DFT results

At the r²SCAN level, Sn5GeSi3C (Cm) (-4.5% biaxial strain in the (001) plane) shows an average volume per atom of 23.6 A^3/atom.
At the MS-B86bl level, TiB (Cmcm) shows an average volume per atom of 10.7 A^3/atom. Experiment gives TiB (Pnma) a volume of 10.67 Å³/atom (diffraction).
At the r²SCAN+D3(BJ) level, LiCa₂NS (No. 123) shows an average electron effective mass of 0.40 m₀.
At the HSE06 level, AuMgBi intermetallic (No. 166) shows a calculated energy gap of 0.00 eV.
At the HSE03 level, the iron gallium silicide Fe₃GaSi₂ (No. 191) shows an average DOS within approximately ±0.4 eV of the Fermi level of 0.302 states/eV per atom and a largest on-site spin moment of 2.615 Bohr magnetons.
At the MACE-MPA-0 (machine-learned potential) level, Ga₂B₅As₂Sb₅ (No. 160) (remark: doubtful: it relaxed to a cell whose proportions differ from the given one's by over 8%) shows a Voigt–Reuss–Hill shear modulus of 25.43 GPa, a modulus of elasticity (Hill average) of 68.63 GPa, a C11 of 114.4 GPa, a C12 of 49.66 GPa, a C13 of 63.79 GPa and a C33 of 99.86 GPa.
At the PET-OMAD-S (machine-learned potential) level, Hf₂RhZn intermetallic (No. 123) shows a Voigt–Reuss–Hill shear modulus of 29.85 GPa, a modulus of elasticity (Hill average) of 83.50 GPa, a C11 of 158.1 GPa, a C12 of 143.5 GPa, a C13 of 118.3 GPa and a C33 of 162.0 GPa.
According to MACE-MPA-0+D3(BJ) (machine-learned potential), Ag₂HgSnS₂Se₂ (No. 42) has a ΔH_f of -0.25 eV/atom.